{"compound": "cubic Laves phase GdFe₂", "method": "optB88-vdW", "spin moment of Gd [μB]": 7.26, "spin moment of Fe [μB]": 1.94}
{"compound": "uranium dioxide", "space_group": "Fm3̄m", "method": "revTPSS", "magnetic moment [μB per atom]": 0.7}
{"compound": "chromium germanium carbide MAX phase", "method": "BLYP", "formation energy [eV per atom]": 0.0}
{"compound": "K2Ce(PO4)2", "space_group": "I41/amd", "system": "on the r2SCAN structure", "method": "HSE06 with spin-orbit coupling", "calculated band gap [eV]": 3.0, "expt.": "K2Ce(PO4)2 (P21/c): band gap 2.46 eV (optical absorption)"}
{"compound": "β-magnesium molybdate", "space_group": "C2/m", "method": "r2SCAN", "volume [Å³ per atom]": 13, "expt.": "volume 13.23 Å³/atom (293 K, diffraction)"}
{"compound": "RbY(TeO₃)₂", "space_group": "Pnma", "system": "on the r2SCAN structure", "method": "G0W0@r²SCAN, plus r²SCAN's shift by spin-orbit coupling", "calculated least direct gap [eV]": 5.36}
{"compound": "InVO4", "space_group": "Cmcm", "method": "rVV10", "formation energy [eV per atom]": -2.2}
{"compound": "Ba2GdNbO6", "space_group": "I4/m", "method": "r²SCAN, with HSE06's ε∞", "static dielectric constant": 46, "expt.": "static permittivity 40 (Hakki-Coleman resonator)"}
{"compound": "barium tetratitanate", "space_group": "Pmmn", "method": "r2SCAN", "electronic permittivity": 5.19}
{"compound": "FeI2", "space_group": "P-3m1", "method": "PBE", "spin moment of Fe [μB]": 3.44, "expt.": "ordered moment 3.7 μB (CdI2 type, for Fe)"}
{"compound": "geikielite (magnesium titanate)", "method": "PBE0", "electronic permittivity": 4.06}
{"compound": "tetragonal CsAuCl₃ perovskite", "method": "PBEsol", "formation energy [eV per atom]": -1.1}
{"compound": "corundum-type V2O3", "space_group": "R-3c", "method": "r²SCAN+D3", "bulk modulus [GPa]": 209, "expt.": "bulk modulus 168.3 GPa (α-Al2O3 type (trigonal), single crystal, 273 K, adiabatic, Hill average, ultrasonic pulse)"}
{"compound": "MoOCl2", "space_group": "C2/m", "method": "revPBE", "remark": "it relaxed far from the starting structure", "formation energy [eV per atom]": -1.2, "expt.": "formation enthalpy -126 kcal/mol (298 K)"}
{"compound": "TlHgCl3", "space_group": "Pnma", "method": "PBE0", "calculated band gap [eV]": 4.8, "expt.": "band gap 2.74 eV (single crystal, 292 K, optical absorption edge)"}
{"compound": "α-samarium", "method": "PBEsol", "lattice constant a [Å]": 3.581, "lattice constant c [Å]": 25.798, "expt.": "a = 3.628, c = 26.231 Å (Sm type, 298 K)"}